DFT results

formula  symmetry  case  theory  remark  result  experiment
ZrP2S6  P4_2/m, No. 84  -  GGA-PBE  -  static relative permittivity 9.4  -
alpha-germanium selenide  -  free-standing 2D crystal, 4L  rev-vdW-DF2  doubtful  cleavage energy E_cl 0.45 J/m^2  -
hexagonal gallium(II) sulfide  -  neutral Ga vacancy, supercell of 32 atoms, under gallium-rich conditions  LDA  doubtful: it includes the strain energy of another functional's geometry  E_f 3.62 eV  -
MoGeSi  I4mm, No. 107  Nb dopant on a Mo site, 1 of 9 replaced  GGA-PBEsol  -  density of states within about 0.4 eV of the Fermi energy 0.220 states/eV per atom  -
WMo3S8  Cm, No. 8  free-standing 2D crystal, 2L  r2SCAN+D3(BJ)  doubtful  ionisation energy 5.57 eV  -
alpha-cristobalite silica  -  -  r²SCAN  -  mean atomic volume 14.3 Å3/atom  volume = 14.27 Å³/atom (diffraction)
β-potassium bismuth sulfide(11-20)  -  slab thickness = 6.1 Å  r²SCAN  -  surface energy per unit area 0.58 J/m^2  -
HfWN2(11-20)  P-6m2, No. 187  slab thickness = 5.9 Å  GGA-PBE  -  surface energy per unit area 2.35 J/m^2  -